We ran r2SCAN on InNaO8W2 (P2/c, No. 13) (P2/c atomic arrangement with 100% mixed pairs) and found that its V/N is 12.1 Å³ per atom. In experiments on InNaO8W2 (P2/c), the volume is 12.27 Å³/atom (diffraction). When BaHfO6SrTi (Pmm2, No. 25) is calculated with TASK, the calculated direct band gap is 3.572 eV. When YCu4Al8 (I4/mmm) (+1% biaxial strain in the (100) plane) is calculated with PBE, the mean density of states in a window of roughly ±0.4 eV centred on EF is 0.281 states/eV per atom and the energy relative to the unstrained structure is 1.683 meV atom⁻¹. We ran PBEsol on AsMgPZn2 (P3m1, No. 156) and found that its theoretical density is 4.853 g/cm^3, its mean distance to the closest neighbouring atom is 2.513 angstrom, its cell length a is 3.968 angstrom, its c-axis lattice parameter is 6.549 angstrom and its average distance from the Zn site to its 7 nearest neighbors is 2.630 angstrom. When AlNb2TaW4 (P4/mmm, No. 123) is calculated with PET-MAD-S 1.6 (machine-learned potential), the elastic stiffness constant C44 is 95.57 GPa, the isotropic Poisson ratio (VRH) is 0.318, the polycrystalline longitudinal sound velocity is 4.774 km/s, the isotropic aggregate VS is 2.468 km/s and the θD from elastic constants is 322.9 K. When MoCoNiSi6 (Imm2) is calculated with PBE, the V/N is 14.0 Å³ per atom. We ran optB88-vdW on ordered W0.5Mo0.5Se2 (Pm, No. 6) and found that its V/N is 21.6 Å³ per atom. We ran PBEsol on AsFeMn (P-62m, No. 189) (at 6 GPa) and found that its cell length a is 6.141 angstrom, its c-axis lattice parameter is 3.336 angstrom, its theoretical density is 8.491 g/cm^3, its mean distance to the closest neighbouring atom is 2.362 angstrom and its average distance from the Fe site to its 4 nearest neighbors is 2.307 angstrom. Experiment gives AsFeMn (P-62m) at ambient pressure a = 6.263, c = 3.544 Å (diffraction). We ran PBEsol on CsKPb2Cl6 (P4/mmm) (on the lattice of CsKSn2Cl6) and found that its mean distance to the closest neighbouring atom is 2.964 angstrom and its average distance from the Pb site to its 6 nearest neighbors is 2.748 angstrom. We ran SevenNet-l3i5 (machine-learned potential) on BaNbO6SrZr (F-43m, No. 216) and found that its V/N is 14.6 Å³ per atom. When C2SiV (P3m1, No. 156) is calculated with PET-MAD-S 1.6 (machine-learned potential), the lowest optical-branch frequency at the BZ center (negative for an imaginary mode) is 129.4 1/cm. When ordered Hf0.5Zr0.5O2 (Cmmm, No. 65) (under uniaxial strain of -0.8% in the [001] direction) is calculated with WC, the calculated direct band gap is 3.618 eV. We ran revTPSS on GaMg10Tl (C2, No. 5) and found that its mean density of states in a window of roughly ±0.4 eV centred on EF is 0.383 states/eV per atom. We ran PBE on KNb2O6Sc (P4/mmm, No. 123) (at 20 GPa) and found that its V/N is 11.7 Å³ per atom. We ran rigid-ion Morse (force field) on SnGeSi4O12 (C2) (-1% biaxial strain in the (001) plane) and found that its energy relative to the unstrained structure is 0.696 meV atom⁻¹ and its avg. in-plane stress (+ = tension) is -0.768 GPa. When CoNiY6 (Pmc2_1, No. 26) is calculated with PBE, the cell length a is 9.541 angstrom, the b is 6.318 angstrom and the c-axis lattice parameter is 6.919 angstrom. When PtFe (P4/mmm) is calculated with PBEsol, the V/N is 13.2 Å³ per atom. When As2Cd2Sr (P-3m1, No. 164) is calculated with optB88-vdW (remark: doubtful: the differences between the cells may be largely numerical noise or rounding; without LO-TO splitting), the highest phonon wavenumber at q = 0 (without LO–TO splitting) is 167 1/cm. We ran optB88-vdW on O8SiTi3 (C2/m, No. 12) (using the Sn3SiO8 cell parameters) (remark: doubtful) and found that its average electron effective mass is 1.11 m0. We ran PBE on Al2NP (R3m, No. 160) (uniaxially strained by -2.25% along [0001], zero transverse strain) and found that its lowest optical-branch frequency at the BZ center (negative for an imaginary mode) is 147.1 1/cm. When O8SiTiZr2 (C2/m, No. 12) is calculated with MACE-MPA-0 (machine-learned potential), the lowest optical-branch frequency at the BZ center (negative for an imaginary mode) is -137.8 1/cm. When ZnAl2O4 spinel (Fd-3m) (+2.4% biaxial strain in the (001) plane, other dimensions held) is calculated with LDA, the average electron effective mass is 0.33 m0. When C2Gd2Ir5Ni (P4/mbm, No. 127) is calculated with PBE+U, the max. atomic spin moment ms is 6.880 Bohr magnetons. When ordered Ta0.5Nb0.5P (Pc, No. 7) (under biaxial strain of +2% in the (001) plane, other dimensions fixed) is calculated with PET-OMat-S+D3(BJ) (machine-learned potential) (remark: without LO-TO splitting), the highest phonon wavenumber at q = 0 (without LO–TO splitting) is 388 1/cm.